Computed values

At the PBEsol level, wurtzite MgTe (P63mc) (+1% uniaxial strain along [1-100]) (remark: without LO-TO splitting) shows an ω_max(Γ) of 260 cm^-1.
At the PBEsol level, a two-dimensional crystal of BiSbSe3 (remark: without LO-TO splitting) shows an ω_max(Γ) of 201 cm^-1.
At the PBEsol level, chalcopyrite-type ZnGeP2 (+0.5% strain applied along the [001] axis) (remark: without LO-TO splitting) shows an ω_max(Γ) of 385 cm^-1. In experiments on unstrained ZnGeP2 (I-42d), the highest zone-centre phonon is 399 cm⁻¹ (optical phonon spectroscopy).
According to PET-OMat-S (machine-learned potential), Zn2MnGe2 (Imm2) (remark: without LO-TO splitting) has an ω_max(Γ) of 244 cm^-1.
According to PBEsol, ordered CdS0.4Se0.2Te0.4 (R3m) (remark: without LO-TO splitting) has an ω_max(Γ) of 276 cm^-1.
At the PET-MAD-S 1.6 (machine-learned potential) level, CdB4Ga (Pmmm) (remark: without LO-TO splitting) shows an ω_max(Γ) of 767 cm^-1.
At the PBEsol level, ScInGaN3 (Imm2) ((001) plane strained biaxially by +2.4%, remaining dimensions unchanged) (remark: without LO-TO splitting) shows an ω_max(Γ) of 591 cm^-1.
According to GFN1-xTB (tight binding), a two-dimensional crystal of BN (remark: without LO-TO splitting) has an ω_max(Γ) of 1254 cm^-1.
At the MACE-MPA-0 (machine-learned potential) level, Na2SrSnO4 (P-6m2) (remark: without LO-TO splitting) shows an ω_max(Γ) of 634 cm^-1.
According to PBE, ordered Cd0.25Zn0.75S (P3m1) (remark: without LO-TO splitting) has an ω_max(Γ) of 326 cm^-1.
At the PBE level, KNaCl2 (R-3m) (remark: without LO-TO splitting) shows an ω_max(Γ) of 178 cm^-1.
According to CHGNet 0.3.0 (machine-learned potential), Pt2In3 (P-3m1) (remark: without LO-TO splitting) has an ω_max(Γ) of 104 cm^-1.
At the PET-OMat-S (machine-learned potential) level, GaInAlN3 (P3m1) (remark: without LO-TO splitting) shows an ω_max(Γ) of 622 cm^-1.
According to r2SCAN+D3(BJ), SiBr3 (C2/m) (remark: without LO-TO splitting) has an ω_max(Γ) of 554 cm^-1.
At the SevenNet-0 (machine-learned potential) level, SrCd2Sb2 (P-3m1) (remark: without LO-TO splitting) shows an ω_max(Γ) of 122 cm^-1.
According to optB88-vdW, Cs2AgScCl6 (Fm-3m) (remark: without LO-TO splitting) has an ω_max(Γ) of 300 cm^-1.
At the rVV10 level, ordered HgS0.5Se0.5 (R-3m) (remark: without LO-TO splitting) shows an ω_max(Γ) of 173 cm^-1.
At the PET-OMAD-S (machine-learned potential) level, La3Mo2N3O4 (I-4m2) (remark: without LO-TO splitting) shows an ω_max(Γ) of 717 cm^-1.
According to MACE-MPA-0 (machine-learned potential), VCo2AlO6 (R3) (remark: without LO-TO splitting) has an ω_max(Γ) of 624 cm^-1.
According to MACE-MPA-0 (machine-learned potential), delafossite AuAlO2 (R-3m) (remark: without LO-TO splitting) has an ω_max(Γ) of 583 cm^-1.
According to r2SCAN, alpha-Sc (remark: without LO-TO splitting) has an ω_max(Γ) of 236 cm^-1. In experiments on it, the highest zone-centre phonon is 230.5 cm⁻¹ (inelastic neutron scattering).
At the PBE+D3 level, ordered GaTe0.25Se0.25S0.5 (P3m1) (remark: without LO-TO splitting) shows an ω_max(Γ) of 321 cm^-1.
According to WC, LiSi2 (P-3m1) (remark: without LO-TO splitting) has an ω_max(Γ) of 483 cm^-1.
At the MACE-MPA-0 (machine-learned potential) level, Ge5Si (P3m1) ((11-20) plane strained biaxially by +1.5%) (remark: without LO-TO splitting) shows an ω_max(Γ) of 332 cm^-1.